DFT-PBEsol predicts that SnCd2HgS4 (No. 121) has a hole effective mass m_h* harmonically averaged over directions of 1.006 m_e and a median of the optical transition energies of 4.168 eV.
WC gives AlB2-type TaB2 (P6/mmm) (-1% uniaxial strain along [0001]) a mean density of states in a window of roughly ±0.2 eV centred on E_F of 0.328 states/eV per atom and a mean carrier speed at the Fermi energy of 8.820 10⁵ m/s.
PBEsol+DMFT predicts that AlB2-type niobium diboride (applied [1-100]–[11-20] shear of +6.75%) has a largest long-lived d-shell local moment in the paramagnetic state of 0.084 Bohr magnetons, a highest instantaneous on-site magnetic moment of the d electrons of 1.677 Bohr magnetons and a quasiparticle mass enhancement 1/Z of 1.061.
PET-OMat-S (machine-learned potential) predicts that TaTi2SiC4 (P3m1) has a VRH shear modulus G of 65.56 GPa, an aggregate Young's modulus Y (VRH) of 175.0 GPa, an elastic constant C11 of 277.0 GPa, an elastic constant C12 of 124.7 GPa, an elastic constant C13 of 141.1 GPa and an elastic constant C33 of 225.4 GPa.
DFT-r2SCAN predicts that TaMo7 (No. 123) (-1.6% strain applied along the [110] axis) has a V/N of 16 A^3/atom.
EAM (force field) predicts that MoNi7 (No. 225) (remark: without LO-TO splitting) has a highest Γ-point phonon frequency of 331 cm⁻¹.
DFT-r2SCAN gives SnHgZn2S4 (I-42m) (remark: doubtful) an effective mass of electrons of 0.65 m_e.
DFT-HSE06 gives Cu6BiSn (No. 187) a V/N of 15 A^3/atom.
HSE12s gives MoAg (No. 166) a mean density of states in a window of roughly ±0.2 eV centred on E_F of 0.561 states/eV per atom and a mean carrier speed at the Fermi energy of 8.382 10⁵ m/s.
DFT (LDA) gives CrGaBr2F (No. 123) (magnetic ordering: ferromagnetic) a total magnetic moment per atom of 0.8 μ_B/atom.
rMS-RPBEl gives Ti3VN4 (No. 65) (-2.25% equibiaxial strain in (001), other strain components zero) a mean density of states in a window of roughly ±0.2 eV centred on E_F of 0.447 states/eV per atom, a strain energy of 22.70 meV per atom and a mean in-plane stress (negative in compression) of -17.01 GPa.
In experiments on unstrained HfN (Fm-3m), the volume is 11.53 Å³/atom (diffraction). PET-OMAD-S (machine-learned potential) predicts that hafnium nitride (No. 194) (-2.25% strain applied along the [0001] axis) has a V/N of 11 A^3/atom.
DFT-r2SCAN predicts that gadolinium fluorosulfide (No. 129) has a maximum local spin moment of 6.766 Bohr magnetons.
SevenNet-l3i5 (machine-learned potential) predicts that MgCoSn2O6 (No. 146) has a B_0 of 138 GPa.
MACE-MPA-0 (machine-learned potential) predicts that Ti4GaC2Se (P-6m2) has a V/N of 14 A^3/atom.
DFT-PBEsol gives Fe5CoNi2 (No. 139) (-1% (001) biaxial strain) a relative change in the (001) interplanar spacing of 0.932 %.